Task: estimate the DFT (PBEsol) result for B7CCrV [Pm] (+2.25% biaxial strain in the (001) plane).
Answer: volume 7.6 Å³/atom

Task: estimate the MEAM (force field) result for wurtzite CSi (started as wurtzite).
Answer: volume 10.3 Å³/atom
Measurements on it find a volume of 10.34 Å³/atom (diffraction).

Task: estimate the DFT (PBEsol) result for Al5Cu3Zn2 [Cm] (+1.2% uniaxial strain along [001]).
Answer: volume 14.5 Å³/atom

Q: What does DFT-LDA give for BiGeS4Sb [I-4m2]?
A: The volume is 22.9 Å³/atom.

Task: estimate the RPBE result for Au2O3 [Fdd2].
Answer: volume 14.5 Å³/atom
In experiments on it, the volume is 12.95 Å³/atom (diffraction).

Q: What does DFT (PBE) give for bcc W?
A: The volume is 16.1 Å³/atom.
When it is measured, the volume is 15.85 Å³/atom (298 K, diffraction).

Q: What does DFT (PBEsol) give for Mg5O6Zn [P31m] (+3% biaxial strain in the (10-10) plane)?
A: The volume is 12.2 Å³/atom.

Task: estimate the PET-OMAD-S (machine-learned potential) result for Sc2AlGa3N6 [Cm] (at 6 GPa).
Answer: volume 9.6 Å³/atom

Q: What does PET-OMat-S (machine-learned potential) give for Ge3Hf3N8 [P-6]?
A: The volume is 14.9 Å³/atom.

Task: estimate the PET-OMat-S (machine-learned potential) result for PtNiGeSi [Pm] (+2% biaxial strain in the (010) plane).
Answer: volume 14.7 Å³/atom

Task: estimate the PET-OMat-S (machine-learned potential) result for InS4SnTa2 [P-6m2] (-1.5% uniaxial strain along [0001]).
Answer: volume 21.2 Å³/atom

Q: What does DFT (PBE) give for O4SnW [P4/mmm] (+1.2% biaxial strain in the (110) plane)?
A: The volume is 11.0 Å³/atom.
When unstrained O4SnW (Pnna) is measured, the volume is 13.65 Å³/atom (diffraction).